BaSr3Ni4Si4 (I4mm) by PET-OMAD-S (machine-learned potential) → cell volume per atom 22.9 Å3/atom
AgSn (P4/nmm) by MACE-MPA-0 (machine-learned potential) → cell volume per atom 23.1 Å3/atom
tetragonal KNaMgTe2 (I-4m2, No. 119) by WC → cell volume per atom 33.2 Å3/atom
tetragonal TiHfAu (P4/nmm, No. 129) by DFT-HSE06 → cell volume per atom 18.9 Å3/atom
InSb, under 3 GPa pressure by DFT-r2SCAN → cell volume per atom 33.2 Å3/atom; vs experimental value: InSb (F-43m) at ambient pressure: volume = 33.85 Å³/atom (diffraction)
cubic ordered Ge0.5Si2.5N4 (F-43m, No. 216), uniaxial strain ε = -0.8% along [111] by DFT-PBEsol → cell volume per atom 8.5 Å3/atom
monoclinic ordered Sr0.5Ca0.5O2 (P2/c, No. 13) by SevenNet-0 (machine-learned potential) → cell volume per atom 14.2 Å3/atom
monoclinic Cd3Hg3Se2Te2S2 (Cm, No. 8) by Stillinger-Weber (force field) → cell volume per atom 28.6 Å3/atom
trigonal Pt2Ag (P-3m1, No. 164) by r2SCAN+SOC → cell volume per atom 15.8 Å3/atom
marcasite-type RuSb2 (Pnnm, No. 58) by DFT-PBEsol → cell volume per atom 21.0 Å3/atom; vs experimental value: volume = 21.05 Å³/atom (diffraction)
cubic ScIrCoGa (F-43m, No. 216) by LAK → cell volume per atom 14.7 Å3/atom
NaAg2InCl6 (R3) by DFT-PBEsol → cell volume per atom 23.7 Å3/atom
tetragonal LiCa2AsO (P4/mmm, No. 123) by DFT-r2SCAN → cell volume per atom 17.9 Å3/atom
Al2PSb (P3m1), +1% biaxial strain in the (0001) plane by DFT-PBEsol → cell volume per atom 24.8 Å3/atom
InGaBP3 (P3m1), -3% uniaxial strain along [0001] by r2SCAN+D3(BJ) → cell volume per atom 18.7 Å3/atom
tetragonal Co3Cu (P4/mmm, No. 123) by DFT-HSE06 → cell volume per atom 11.7 Å3/atom
orthorhombic Ta4Nb4MnFe (Cmmm, No. 65) by r2SCAN+rVV10 → cell volume per atom 16.2 Å3/atom
monoclinic Sc3Tl2InS6 (C2/m, No. 12) by DFT-PBEsol → cell volume per atom 22.0 Å3/atom
InBi (F-43m) by DFT (LDA) → cell volume per atom 37.0 Å3/atom; vs experimental value: InBi (P4/nmm): volume = 29.88 Å³/atom (diffraction)
orthorhombic Ba2ZnO3 (Immm, No. 71) by MS-PBEl → cell volume per atom 18.0 Å3/atom; vs experimental value: Ba2ZnO3 (C2/c): volume = 17.36 Å³/atom (diffraction)
orthorhombic Mg2GaPN4 (Pmn2_1, No. 31), -1.6% (001) biaxial strain by DFT-PBEsol → cell volume per atom 10.8 Å3/atom
monoclinic AcAg2BSe2S2 (C2, No. 5) by vdW-DF2 → cell volume per atom 23.9 Å3/atom
rhombohedral Lu2TeH4 (R-3m, No. 166) by mBEEF (remark: doubtful: the cell isn't fully relaxed) → cell volume per atom 12.6 Å3/atom
tetragonal ordered In0.6Al0.4As (I-4m2, No. 119) by DFT-r2SCAN → cell volume per atom 26.1 Å3/atom